Sc4O4I3Br (Cm) was studied in HSE06+D3(BJ), where its computed E_gap equals 3.07 eV. monoclinic SbOF (antimony(III) oxyfluoride) (P21, monoclinic) was studied in HSE06+D3(BJ), where its computed E_gap equals 4.00 eV. tetragonal Hf3Ta5V4 (I4mm, tetragonal) was studied in PET-OMat-S (machine-learned potential), where its GH equals 33.48 GPa, its Young's modulus (Voigt–Reuss–Hill average) equals 93.41 GPa, its frequency of the highest optical mode at Γ in the computed cell equals 248.4 1/cm, its ΔE_mix vs. P4/nmm Ta2V and P4/nmm Hf2V equals 39.75 meV atom⁻¹, its polycrystalline Poisson's ratio ν (Hill average) equals 0.395 and its longitudinal wave velocity of the polycrystalline aggregate equals 3.881 km s⁻¹. Within r2SCAN meta-GGA, monoclinic Y2H2SOSe2 (Pm, monoclinic) is found to have a CBM effective mass of 1.32 m0. orthorhombic La3YC8 (Immm, orthorhombic) was studied in HSE06 hybrid DFT, where its atomic volume equals 16.2 Å3/atom. Within DFT (PBEsol), AgZn2AlSe4 (I-42m) (remark: without LO-TO splitting) is found to have a highest-frequency Γ mode without LO–TO splitting of 355 1/cm. Within PET-MAD-S 1.6 (machine-learned potential), trigonal GeSi5C5Sn (P3m1, trigonal) ((0001) biaxial strain, ε = +0.8%) is found to have an elastic strain energy of 1.726 meV atom⁻¹ and an avg. in-plane stress (+ = tension) of 2.724 GPa. trigonal K3H2F (P-3m1, trigonal) was studied in DFT (PBEsol), where its low-frequency dielectric constant equals 7.2. Within r2SCAN meta-GGA, triclinic TlHPbF6 (P1, triclinic) (remark: doubtful) is found to have a directional harmonic mean hole mass ⟨1/mh*⟩⁻¹ of 3.101 m0. Within ωB97X, MgZnO2 (R3m) (at 4 GPa) is found to have a computed direct band gap of 8.491 eV. Experimentally, MgZnO2 (alloy, P63mc) has a band gap of 4.5 eV (film). tetragonal Sc3Co2Pd (P4/mmm, tetragonal) was studied in PBEsol+SOC, where its N(E) within ~0.4 eV of EF equals 0.574 states/eV per atom, its max. atomic spin moment ms equals 0.701 μB and its largest orbital moment magnitude on any atom equals 0.036 μB. rhombohedral Au3VSSe3 (R3m, rhombohedral) was studied in HSE06 hybrid DFT (remark: without LO-TO splitting), where its highest-frequency Γ mode without LO–TO splitting equals 387 1/cm. Ga2STe2 (Cc) was studied in WC, where its directional harmonic mean hole mass ⟨1/mh*⟩⁻¹ equals 0.405 m0. LaAlGe (P6/mmm) was studied in r2SCAN meta-GGA, where its atomic volume equals 24.6 Å3/atom. In experiments on LaAlGe (I41md), the volume is 23.23 Å³/atom (diffraction). Si3Te4 (R-3m) (on the lattice of Ge3Te4) was studied in HSE06 hybrid DFT, where its computed E_gap equals 0.00 eV. orthorhombic Cu2SnTe3 (Imm2, orthorhombic) ((001) biaxial strain, ε = -1.6%) was studied in r2SCAN meta-GGA, where its atomic volume equals 28.3 Å3/atom.